Computed values

When Na₂PS₃ (space group C2/m, monoclinic) is calculated with DFT (PBEsol), the lattice constant a is 6.719 Å, the lattice constant b is 11.11 Å and the lattice constant c is 7.506 Å. Experimentally, Na2PS3 (C2/m) has a = 6.736, b = 11.2, c = 7.531 Å (293 K, powder X-ray diffraction, on the paper's own axes). We ran DFT (PBE) on a neutral boron-site vacancy (6-fold site) in NbFeB (niobium iron boride) (space group P31m, trigonal) (supercell of 27 atoms) and found that its density of states within about 0.4 eV of the Fermi level is 0.505 states/eV per atom, its spin polarisation near the Fermi level is 11.17 % and its largest spin moment on one atom is 0.454 μB. We ran PET-OMAD-S (machine-learned potential) on PdAuCu₂Sn₂ intermetallic (space group I4mm, tetragonal) (remark: without LO-TO splitting) and found that its highest zone-center phonon is 196 cm-1. When the (0 1 0) face of La₂ScInO₆ (lanthanum scandium indium oxide) (space group P2₁/c, monoclinic) (d_slab = 11.7 Å) is calculated with DFT (PBEsol), the mean distance to the nearest neighbour is 2.132 Å, the distance between the film's outermost nuclei is 10.56 Å and the shortest distance between two atoms is 1.979 Å. When CdHgTe2 (space group R3m) is calculated with Stillinger-Weber (force field), the volume is 33.8 Å³/atom. When Pb₂HfTiO₆ (lead hafnium titanium oxide) (space group I4/m, tetragonal) is calculated with DFT (PBEsol), the volume is 12.8 Å³/atom. We ran SCAN on the (112̄0) face of In₂AlP₂As (space group P3m1, trigonal) (d_slab = 8.2 Å) and found that its ionization potential is 5.48 eV. We ran DFT (PBEsol) on the (0001) face of ReFe₃ intermetallic (space group P6₃/mmc, hexagonal) (d_slab = 6.0 Å) (remark: doubtful) and found that its surface energy is 3.43 J/m2. When In₂GaPAs₂ (space group Imm2, orthorhombic) is calculated with DFT (PBE) (remark: doubtful), the shear modulus (Hill average) is 30.87 GPa, the Young's modulus (Hill average) is 78.10 GPa, the Poisson's ratio (Hill average) is 0.265, the Vickers hardness (empirical estimate) is 4.661 GPa, the longitudinal speed of sound in a polycrystal is 4.384 km/s and the transverse speed of sound in a polycrystal is 2.479 km/s. When a neutral scandium-site vacancy in Sc₂InGaN₄ (scandium indium gallium nitride) (space group R3̄m, rhombohedral) (32-atom supercell, referenced to the pure elements) is calculated with DFT (PBE) (remark: doubtful: it includes the strain energy of another functional's geometry), the formation energy is 8.38 eV. When the (0001) surface of In (space group P63/mmc) (5.5 Å film) is calculated with DFT (PBEsol), the density of states within about 0.2 eV of the Fermi level is 0.732 states/eV per atom. When a neutral antimony-site vacancy in Ga₄As₃Sb (space group R3m, rhombohedral) (supercell of 32 atoms) is calculated with DFT (PBE), the mean outward shift of the defect site's first shell of neighbours is -0.135 Å and the largest shift of a host atom is 0.602 Å.